DFT results

- MoTe2, sheet: MS2 ionization potential 5.01 eV
- Hf2TiSnO8 (P2): SevenNet-0 (machine-learned potential) lowest optical phonon at the zone centre (negative if imaginary) 106.3 cm⁻¹
- YTaBr7Cl (P1), +2.4% biaxial strain in the (100) plane, other dimensions held: DFT-HSE06 calculated smallest direct gap 2.468 eV
- Pb2GaSbO6 (P4/mmm): DFT-PBEsol formation energy -1.46 eV per atom
- Sn2WCrS8, 2D slab, +3% biaxial strain in its plane: optB86b-vdW (remark: doubtful) work function 4.03 eV
- MnBi2Te4, 2D slab: LDA+U net magnetic moment 0.71 μB per atom
- GeSb2S2Te2 (Imm2): PET-OMat-S (machine-learned potential) formation energy -0.06 eV per atom
- hafnium nitride iodide, 2D slab, -2% biaxial strain in its plane: optB88-vdW electron affinity 4.16 eV
- ZnTe (F-43m), +1.5% uniaxial strain along [110]: bond-order (force field) volume 27.5 Å³ per atom [expt.: unstrained ZnTe (F-43m): volume 28.22 Å³/atom (diffraction)]
- Fe5NiO8 (F-43m): SevenNet-l3i5 (machine-learned potential) longitudinal speed of sound in a polycrystal 5.241 km/s, transverse speed of sound in a polycrystal 2.519 km/s, elastic Debye temperature 376.7 K
- HfPbPBr, sheet: DFT-PBEsol work function 4.09 eV
- HfZrSe4 (I-4m2), +3% uniaxial strain along [001], other dimensions held: HSEsol (remark: doubtful: the step to a band edge, which was taken from another method's bands, may not hold here) calculated smallest direct gap 0.818 eV